DFT results

- ordered CsCaP0.5As0.5 (P4mm), in the unit cell of Cs2Sr2PAs: HSE06 hybrid DFT calculated direct gap Eg,dir 1.942 eV, arithmetic mean of the Voigt and Reuss shear moduli 9.30 GPa, Young's modulus (Voigt–Reuss–Hill average) 22.59 GPa, elastic stiffness constant C11 36.21 GPa, elastic stiffness constant C12 -0.52 GPa, elastic stiffness constant C13 7.29 GPa
- KAgH3 (I4/mmm): GGA-PBEsol bulk modulus 19 GPa
- BaCu2TiS4 (I222), at 1.5 GPa: SCAN me* 0.86 m0
- Ag2SiSe3 (Cc): GGA-PBEsol (remark: doubtful) harmonic mean of the directional hole effective masses 0.941 m0
- aluminium diboride (P6/mmm), applied [11-20]–[1-100] shear of +1.2%: HSE06 hybrid DFT calculated E_gap 0.00 eV
- NaRuFeP2 (F222), F222 ordering: LAK (remark: doubtful: it includes the strain energy of another functional's geometry) ΔHf -0.38 eV per atom
- Sr2SiS4 (P2_1/m): DD-r2SCANH calculated direct gap Eg,dir 4.889 eV; vs expt.: optical gap 4.35 eV (roughly, the onset of absorption, at an unstated temperature, by diffuse reflectance, on a powder)
- TiMoTaC3 (P3m1), pressurized to 16 GPa: vdW-DF3-opt2 cell volume per atom 10.0 Å³/atom
- TiCoNi2Ge2 (P4mm): PET-OMat-S (machine-learned potential) (remark: doubtful: the cell is unstable against strain in DFT) arithmetic mean of the Voigt and Reuss shear moduli 39.32 GPa, Young's modulus (Voigt–Reuss–Hill average) 107.9 GPa, elastic stiffness constant C11 173.2 GPa, elastic stiffness constant C12 124.9 GPa, elastic stiffness constant C13 111.1 GPa, elastic stiffness constant C33 240.3 GPa
- Ba2SrIn2As4 (C2/m), +2.4% biaxial strain in the (001) plane, other dimensions held: TASK calculated direct gap Eg,dir 0.773 eV
- Co4Si (I4/m), spins up-up-down: BEEF-vdW (remark: doubtful) magnetic moment per atom 0.00 Bohr magnetons per atom
- YAl2CNO (R-3m): r2SCAN meta-GGA cell volume per atom 12.2 Å³/atom
- CsKInBi (R3m): BLYP harmonic mean of the directional hole effective masses 0.641 m0
- Ca2In (Pnma): r2SCAN meta-GGA ΔHf -0.47 eV per atom
- Rh2NiCuAl4 (Amm2), in the unit cell of Co2NiCuAl4: PET-OMat-S (machine-learned potential) bulk modulus 233 GPa
- HfNb3In2 (P1), biaxial ε∥ = -3%, (001) plane: HSE12+SOC electronic density of states near the Fermi level (within about 0.4 eV) 0.477 states/eV per atom